- GeSiC (space group P-3m1): DFT (r2SCAN) lattice parameter a 3.420 angstrom, lattice parameter c 8.752 angstrom
- In₃MgSr (space group I4̄m2, no. 119), Pb substituting for In (5-fold site), substitution level 1/15: DFT (r2SCAN) lattice parameter a 4.720 angstrom, lattice parameter c 12.67 angstrom, average nearest-neighbor distance at the 5-coordinate dopant site 2.988 angstrom, volume change per atom 0.985 %
- ordered Ba₀.₅Ca₀.₅ZnSn (space group C2/m, no. 12): DFT (PBEsol) lattice parameter a 8.082 angstrom, cell length b 4.685 angstrom, lattice parameter c 8.328 angstrom, density 5.747 g/cm³, ⟨d_NN⟩ 2.919 angstrom, average distance between Ba and its 14 nearest neighbours 3.741 angstrom
- zinc-blende HgSe (space group F-43m), Hf substituting for Hg, 1 in 16: DFT (r2SCAN) lattice parameter a 6.229 angstrom, average nearest-neighbor distance at the 4-coordinate dopant site 2.539 angstrom, volume change per atom 2.177 %
- GaV₄GeC₂ (space group P6̄m2, no. 187): DFT (r2SCAN) lattice parameter a 2.958 angstrom, lattice parameter c 12.40 angstrom, density 6.537 g/cm³, ⟨d_NN⟩ 2.176 angstrom, minimum interatomic distance 2.015 angstrom
- GaPtZr₄ (space group I422, no. 97), Y substituting for Zr, substitution level 1/16: DFT (r2SCAN) lattice parameter a 6.722 angstrom, lattice parameter c 5.463 angstrom, average nearest-neighbor distance at the 15-coordinate dopant site 3.318 angstrom, volume change per atom 1.445 %
- monoclinic magnesium tungsten oxide: hybrid DFT (HSE06) lattice parameter a 4.691 angstrom, cell length b 5.685 angstrom, lattice parameter c 4.918 angstrom [observed: a = 4.689, b = 5.675, c = 4.929 Å (on the paper's own axes)]
- ordered Sn₀.₁₂₅Ge₀.₁₂₅Si₀.₇₅ (space group P3m1, no. 156), As substituting for Ge, substitution level 1/4: DFT (r2SCAN) lattice parameter a 3.955 angstrom, lattice parameter c 13.04 angstrom, average nearest-neighbor distance at the 4-coordinate dopant site 2.458 angstrom, volume change per atom 0.017 %